Computed values

Ga₃Mn₂ (P3̄m1) by r²SCAN → formation energy from the elements -0.15 eV atom⁻¹
Hf₃Ba₄O₁₀ (I4/mmm) by HSE → formation energy from the elements -3.37 eV atom⁻¹
Ni₁₃Fe₃ (P4/mmm) by r²SCAN → formation energy from the elements -0.09 eV atom⁻¹
Co₂FeMn (P4/mmm) by r²SCAN → formation energy from the elements -0.20 eV atom⁻¹
VF3 (R-3c) by HSE → formation energy from the elements -3.38 eV atom⁻¹; vs observed: formation enthalpy = -1263 kJ/mol (quoted experimental enthalpy)
beta-dipotassium ditelluride by r2SCAN+rVV10 → formation energy from the elements -1.00 eV atom⁻¹
Ru₂GdBa₃O₉ (P6₃/mmc) by r²SCAN → formation energy from the elements -2.49 eV atom⁻¹
Ag2PbGeS4 (Ama2) by r²SCAN → formation energy from the elements -0.41 eV atom⁻¹; vs observed: Ag2PbGeS4 (phase not stated): formation enthalpy = -303.6 kJ/mol (298 K, saturated solid solution based on the compound, extrapolated from 240-290 C, EMF)
Y3AlO6 (Cmc21) by r²SCAN → formation energy from the elements -3.74 eV atom⁻¹
hexagonal GST-124 (R3̄m) by r2SCAN+rVV10 → formation energy from the elements -0.10 eV atom⁻¹; vs observed: formation enthalpy = -79.14 kJ/mol (layered tetradymite-like, 298 K, silver-saturated, extrapolated from 455-505 K, EMF of galvanic cells)
V2Mn4Al3 (P-3m1) by r²SCAN → formation energy from the elements -0.34 eV atom⁻¹
LaTl₂Br₅ (Pnma) by r²SCAN → formation energy from the elements -1.67 eV atom⁻¹
o-Cu₅CsS₃ by r²SCAN → formation energy from the elements -0.48 eV atom⁻¹
Co₄FePr (P6̄m2) by r²SCAN → formation energy from the elements -0.01 eV atom⁻¹
Pd₃Sr₂Si₅ (Ibam) by r²SCAN → formation energy from the elements -0.66 eV atom⁻¹
AlCa₃Na₃As₄ (P6₃mc) by r2SCAN+rVV10 → formation energy from the elements -1.04 eV atom⁻¹